Computed values

Crystal; Symmetry; System; Method; Remark; Highest optical phonon frequency at Γ [cm⁻¹]; measured
Pb2MgSnTe4; R-3m; -; MACE-MPA-0 (machine-learned potential); without LO-TO splitting; 204; -
chalcopyrite AgGaS2; I-42d; -; r2SCAN meta-GGA; without LO-TO splitting; 359; highest zone-centre phonon 368 cm⁻¹ (a transverse E mode)
D019 WCo3; P63/mmc; -1.5% biaxial strain in the (10-10) plane; DFT (PBEsol); without LO-TO splitting; 332; -
AuCu4; I4/mmm; -; PET-MAD-S 1.6 (machine-learned potential); without LO-TO splitting; 225; -
F6 Pd1 Tl2; Fm-3m; -2.25% strain applied along the [110] axis; r2SCAN meta-GGA; without LO-TO splitting; 592; -
Al1 Co3 Ti2; P4/mmm; -; r2SCAN meta-GGA; without LO-TO splitting; 372; -
Fe2NiGa; F-43m; -; DFT (PBEsol); without LO-TO splitting; 270; -
ordered BaSe0.25Te0.75; Cmmm; +1.6% biaxial strain in (001), no Poisson relaxation; DFT (PBEsol); without LO-TO splitting; 118; -
As1 Br1 Se1; P2_1/m; -; rVV10; without LO-TO splitting; 237; -
Hf1 Ir1 Mo1 Zr1; F-43m; -; HSE06 hybrid DFT; without LO-TO splitting; 200; -
C2 Si1 Ti2 W1; P-6m2; -; DFT (PBEsol); without LO-TO splitting; 679; -
Ag3 La2 Si1; Pmm2; -; SevenNet-l3i5 (machine-learned potential); without LO-TO splitting; 237; -